Computed values

According to PBE+D3(BJ), a sheet of 1T-TiTe2 [P-3m1] (2 layers) has a work function Φ of 4.8 eV. Experimentally, TiTe2 (1T-CdI2 type, P-3m1) has a work function of 5.5 eV ((001) face, very-low-energy electron diffraction).
At the PBE level, the (010) surface of Nb2SnS [Imm2, #44] (slab thickness = 7.1 Å) shows a work function Φ of 4.0 eV.
According to PBEsol, the (11-20) surface of RuIr [R-3m, #166] (slab thickness = 8.0 Å) has a work function Φ of 4.7 eV.
According to PBE, the (010) surface of CaLa5 [C2/m, #12] (slab thickness = 5.6 Å) has a work function Φ of 2.8 eV.
According to PBEsol, the (101) surface of InTe [I4/mcm] (10.8 Å film) has a work function Φ of 4.2 eV.
At the HSEsol level, the (100) surface of HfSiSe [P4/nmm] (3.6 Å film) (remark: doubtful) shows a work function Φ of 4.7 eV.
According to PW91, the (100) surface of Au3CuSn4 [C2/m, #12] (slab thickness = 11.0 Å) has a work function Φ of 4.2 eV.
At the r²SCAN level, the (110) surface of NaCl-type scandium monosulfide (slab thickness = 9.1 Å) shows a work function Φ of 2.9 eV.
According to LDA, the (111) surface of YPb3 [Pm-3m, #221] (slab thickness = 8.5 Å) has a work function Φ of 4.0 eV.
At the PBE level, the (101) surface of tetragonal tungsten disilicide (slab thickness = 9.0 Å) shows a work function Φ of 5.0 eV. In the lab, WSi2 (I4/mmm) shows a work function of 4.7 eV (300 K).
According to LAK, a sheet of C [R-3m] (4 layers) has a work function Φ of 4.3 eV. As measured, C (graphene monolayer, P63/mmc) has a work function of 4.4 eV (monolayer, UPS).
At the LDA level, the (010) surface of platinum digermanide [Pnnm, #58] (slab thickness = 6.2 Å) shows a work function Φ of 4.9 eV.